Compound & Symmetry & Case & Theory & Remark & Result & experiment \\
\hline
SrMg$_{2}$As$_{2}$ & P$\bar{3}$m1 & (11$\bar{2}$0) surface plane, 17.6 Å thick & DFT (LDA) & - & theoretical minimum direct band gap 1.151 eV & - \\
BaAl$_{2}$Ti$_{2}$O$_{8}$ & P$\bar{3}$ & (10$\bar{1}$1) surface plane, 8.2 Å thick & DFT-r2SCAN & - & surface energy σ 0.84 J/m² & - \\
CrZn$_{6}$ & I4/mmm & - & SCAN+rVV10 & - & mean density of states in a window of roughly ±0.4 eV centred on E$_{F}$ 0.331 states/eV per atom; largest local magnetic moment (spin contribution) 2.825 Bohr magnetons & - \\
zinc-blende FeN & F$\bar{4}$3m & - & DFT-PBEsol & - & volume per atom 9.1 Å3/atom & volume 9.99 Å³/atom (diffraction) \\
Sn$_{3}$PtSSe$_{7}$ & P1 & point defect $\mathrm{Te_{Se}}$ (site 7 of 7), 1 out of 14 & DFT-HSE06 & - & theoretical maximum gap around the Fermi energy 0.755 eV; theoretical HOMO-LUMO energy gap ΔE$_{HL}$ 0.755 eV & - \\
Sc3RhGaAl2Sn2 & - & (010) film, about 12 Å thick ({10-10} on the underlying hexagonal axes), with Mg for the outermost Sc & DFT-PBEsol & - & mean density of states in a window of roughly ±0.2 eV centred on E$_{F}$ 0.441 states/eV per atom & - \\
Zr & Fm$\bar{3}$m & (110) surface plane, 14.2 Å thick & DFT-r2SCAN & - & mean density of states in a window of roughly ±0.2 eV centred on E$_{F}$ 1.382 states/eV per atom & - \\
Cu$_{5}$SnAs & P4/mmm & neutral point defect $\mathrm{Vac_{As}}$, 28-atom simulation cell & DFT-r2SCAN & - & mean density of states in a window of roughly ±0.4 eV centred on E$_{F}$ 0.278 states/eV per atom & - \\
Hf$_{3}$Pd$_{2}$CuZn$_{3}$ & P$\bar{6}$2m & - & PET-OMat-S (machine-learned potential) & - & Hill shear modulus 46.26 GPa; aggregate Young's modulus Y (VRH) 123.3 GPa; C11 183.4 GPa; C12 87.16 GPa; C13 107.7 GPa; C33 140.2 GPa & - \\
PdTl$_{2}$BrCl$_{5}$ & I4mm & - & mTASK & - & hole effective mass (harmonic mean over directions) 1.492 m₀ & - \\
Pt4SSe5Te2 & Pm & neutral S-on-Pt antisite (next to 4 Se and 2 Te), 24-atom cell & r2SCAN+rVV10 & - & mean density of states in a window of roughly ±0.4 eV centred on E$_{F}$ 0.233 states/eV per atom & - \\
VCo$_{4}$Ga$_{3}$ & I4/mmm & - & MACE-MPA-0 (machine-learned potential) & without LO-TO splitting & highest Γ-point phonon frequency 249 cm-1 & - \\
Hf$_{5}$C$_{4}$N & I4/m & (001) surface plane, 9.2 Å thick & DFT-HSE06 & - & theoretical band gap 0.00 eV & - \\
In$_{3}$Ga$_{2}$P$_{3}$Sb$_{2}$ & Cm & (010) surface plane, 4.2 Å thick & DFT-r2SCAN & - & surface energy σ 0.45 J/m² & - \\
Ba$_{2}$OsHO$_{6}$ & Cm & - & DFT-r2SCAN & not the ground state & largest local magnetic moment (spin contribution) 0.435 Bohr magnetons & - \\
HfPt$_{4}$S$_{2}$Se$_{8}$ & - & point defect $\mathrm{Br_{Se}}$ (site 6 of 8) in a sheet, 1 out of 16 & DFT-HSE06 & doubtful: the cells may differ in a second way, such as a distortion that only some of them made, so their differences needn't come from the stated change & theoretical maximum gap around the Fermi energy 0.624 eV & - \\
Fe2Co2SiGe & Pmn21 & - & PET-OMat-S (machine-learned potential) & - & polycrystalline transverse sound velocity 2.845 km/s; Debye temperature (elastic) 422.0 K & - \\
Gd4Sb3 & I-43d & Sn substituting for Sb, 1 in 12 & DFT-PBEsol & - & unit-cell parameter a 9.187 angstrom; average of the 8 shortest interatomic distances from the doping site 3.179 angstrom; ΔV$_{atom}$/V$_{atom}$ 0.209 % & - \\
Sc3Au2CuZn3 & P-62m & (10-10) surface, 18.2 Å film & r2SCAN+SOC & doubtful: it includes the strain energy of another functional's geometry & surface energy σ 1.64 J/m² & - \\
scheelite GdVO$_{4}$ & - & (001) surface plane, 8.5 Å thick & HSE12s & - & E$_{vac}$ − E$_{CBM}$ 3.95 eV & - \\
Ba$_{2}$AlNbO$_{6}$ & P4/mmm & - & DFT-HSE06 & - & theoretical maximum gap around the Fermi energy 1.622 eV; theoretical HOMO-LUMO energy gap ΔE$_{HL}$ 1.622 eV & - \\
Co$_{3}$Si & Pmmn & (100) surface plane, 7.9 Å thick & WC & - & work function φ 5.00 eV & - \\
Ga$_{5}$Al$_{2}$Sb$_{7}$ & P1 & neutral point defect $\mathrm{Sb_{Ga}}$ (site 2 of 3), 28-atom simulation cell & DFT-HSE06 & - & theoretical maximum gap around the Fermi energy 0.582 eV; theoretical HOMO-LUMO energy gap ΔE$_{HL}$ 0.246 eV & - \\
TiV5Sb2 & P-4m2 & In substituting for Sb, 1 in 8 & DFT-r2SCAN & - & unit-cell parameter a 4.965 angstrom; c-axis lattice parameter 4.952 angstrom; average of the 12 shortest interatomic distances from the doping site 2.791 angstrom; ΔV$_{atom}$/V$_{atom}$ 0.335 % & - \\